Crystal & Symmetry & System & experiment & Theory & Remark & Result \\
\hline
trigonal Y$_2$InAlN$_4$ & P3m1, #156 & - & - & PBEsol & doubtful & ε$_∞$ (isotropic average) 6.965 \\
monoclinic Al$_2$NAs & Pm, #6 & - & - & PET-OMat-S (machine-learned potential) & - & V/N 16.2 Å3/atom \\
triclinic H$_2$TeO$_3$ & P1, #1 & - & - & PBEsol & - & average electron effective mass 0.86 m_0 \\
monoclinic In$_2$GaAl$_3$As$_6$ & Cm, #8 & biaxial ε$_∥$ = +1%, (010) plane & - & SevenNet-l3i5 (machine-learned potential) & - & V/N 25.9 Å3/atom \\
tetragonal La$_2$TiGaO$_6$ & P4/mmm, #123 & pressure: 20 GPa & - & PBEsol+U & doubtful & density of states at the Fermi level 0.305 states/eV per atom; spin polarisation near the Fermi level 61.66 % \\
tetragonal AlGe$_2$TaO$_6$ & P4/mmm, #123 & pressure: 10 GPa & - & PBE & - & calculated smallest valence-to-conduction band gap at the same k-point 1.259 eV \\
tetragonal Mg$_6$AuPd & P4/mmm, #123 & - & - & EAM (force field) & - & single-crystal elastic constant C44 36.42 GPa \\
orthorhombic ordered GaP$_{0.6}$As$_{0.4}$ & Imm2, #44 & - & - & GFN1-xTB (tight binding) & - & shear modulus (VRH average) 35.46 GPa; VRH-averaged elastic modulus E 89.79 GPa; Poisson's ratio from the Hill-averaged bulk and shear moduli 0.266; Vickers hardness (empirical model) 5.354 GPa; v$_L$ (polycrystal) 5.111 km/s; speed of sound (shear waves, polycrystal) 2.885 km/s \\
orthorhombic CaIrO$_3$ & Cmcm, #63 & - & volume = 11.30 Å³/atom (100 K, diffraction) & PBEsol & - & V/N 11.1 Å3/atom \\
orthorhombic MnNi$_2$Zn & Pmmm, #47 & shear strain of +4.5% between the [010] and [100] directions & - & PBEsol & - & mean density of states in a window of roughly ±0.2 eV centred on E$_F$ 0.418 states/eV per atom; average electron speed at the Fermi level 4.705 10⁵ m/s; spin polarisation near the Fermi level 6.21 %; highest spin magnetic moment among all atomic sites 3.555 μ_B; strain energy per atom 9.667 meV atom⁻¹; shear stress σ$_s$ 5.909 GPa \\
Ca3ZnF8 & Cmmm & - & - & AM05 & - & average electron effective mass 0.62 m_0 \\
trigonal HfSnS$_4$ & P3m1, #156 & - & - & r2SCAN+D3(BJ) & - & V/N 22.7 Å3/atom \\
monoclinic W$_3$MoGe$_2$Si$_6$ & C2/m, #12 & - & - & r²SCAN & - & V/N 13.8 Å3/atom \\
cubic PtCuAl & F-43m, #216 & - & - & LDA & - & V/N 15.0 Å3/atom \\
trigonal ordered Cd$_{0.5}$Zn$_{0.5}$S & P3m1, #156 & biaxial ε$_∥$ = -1.2%, (10-10) plane & - & PET-OMat-S (machine-learned potential) & - & V/N 22.8 Å3/atom \\
monoclinic ordered Sc$_{0.75}$Al$_{0.25}$N & C2/m, #12 & - & - & HSE06 & - & calculated smallest valence-to-conduction band gap at the same k-point 1.409 eV \\
HfN & P63/mmc & - & - & PBE & doubtful & average electron speed at the Fermi level 5.035 10⁵ m/s \\
trigonal Cd$_5$HgTe$_6$ & P3m1, #156 & - & - & PBEsol & - & bulk modulus 41 GPa \\
KPbCl3 & Pm-3m & - & - & LDA & - & lowest ω$_{opt}$(Γ) (< 0 if imaginary) -78.82 1/cm \\
hexagonal ordered Na$_{0.5}$Li$_{0.5}$Te & P6$_3$/mmc, #194 & - & - & PET-OMAD-S (machine-learned potential) & - & V/N 27.3 Å3/atom \\
tetragonal perovskite PbTiO$_3$ & - & uniaxial strain ε = +3.6% along [001] & unstrained PbTiO3 (P4mm): volume = 12.66 Å³/atom (90 K, diffraction) & SevenNet-l3i5 (machine-learned potential) & - & V/N 14.5 Å3/atom \\
α-SnO & P4/nmm, #129 & biaxially strained by -2.25% in the (001) plane, cell otherwise fixed & - & PBE+D3(BJ) & without LO-TO splitting & highest-frequency Γ mode without LO–TO splitting 490 1/cm \\
cubic LaTl$_3$ & Pm-3m, #221 & at the lattice parameters of LaIn$_3$ & - & LDA+SOC & doubtful & average electron speed at the Fermi level 5.223 10⁵ m/s \\
trigonal PbSi$_2$C$_3$ & P3m1, #156 & - & - & PBEsol & - & E$_f$ 0.53 eV per atom \\
stannite Cu$_2$ZnSnS$_4$ & - & biaxially strained by +2.25% in the (110) plane, cell otherwise fixed & - & PET-OMat-S (machine-learned potential) & - & strain energy per atom 9.788 meV atom⁻¹; avg. in-plane stress (+ = tension) 3.246 GPa \\
monoclinic CdSnGe$_2$O$_7$ & C2, #5 & uniaxial strain ε = -2% along [100] & - & LDA & - & average electron effective mass 0.24 m_0 \\
orthorhombic Hg$_2$MgSeTe$_2$ & Imm2, #44 & - & - & r²SCAN & doubtful: it includes the strain energy of another functional's geometry & E$_f$ -0.53 eV per atom \\
CoAl$_2$O$_4$ spinel & - & - & highest zone-centre phonon = 751 cm⁻¹ (powder, Raman) & LDA & not the ground state; without LO-TO splitting & highest-frequency Γ mode without LO–TO splitting 780 1/cm \\
InAl4BN6 & P3m1 & - & - & HSE06 & - & calculated bandgap energy 2.41 eV \\
2H delafossite CuGaO$_2$ & - & - & - & PBEsol & - & lowest ω$_{opt}$(Γ) (< 0 if imaginary) 52.21 1/cm \\
NiCu7 & C2/m & +1.2% biaxial strain in the (001) plane & - & PBEsol & - & mean density of states in a window of roughly ±0.2 eV centred on E$_F$ 0.381 states/eV per atom; strain energy per atom 2.926 meV atom⁻¹; avg. in-plane stress (+ = tension) 3.648 GPa \\
NaNiNO₄ & Pnma & - & - & PBE+U & - & E$_f$ -1.17 eV per atom \\